Crystal	Space group	Functional	Energy of formation [eV per atom]	observed
cubic BaSnO3	Pm-3m	PBE	-2.17	-
Ag2VO4	C2/m	r2SCAN	-1.35	-
hexagonal ThTe	P-6m2	PBE	-1.05	-
alpha-LiErO2	-	r2SCAN	-3.22	-
cubic Cs2HgSe	Fm-3m	PBE	-0.78	-
rhombohedral CuCo3O6	R32	r2SCAN+U	-1.04	-
orthorhombic OsO2	Pbcn	PBEsol	-0.97	OsO2 (P42/mnm): formation enthalpy -295.8 kJ/mol (298.15 K, solid-electrolyte emf with DSC heat capacity)
tetragonal Rb2CuFeCl6	I4/mmm	r2SCANh	-1.56	-
monoclinic LiCo2CrO4	P2/m	r2SCAN+U	-1.77	-
orthorhombic CuSiB6	Aea2	HSEsol	0.00	-
Sc2O	R-3m	r2SCAN	-2.05	-
tetragonal LiNiGaF6	P42nm	r2SCAN	-2.77	-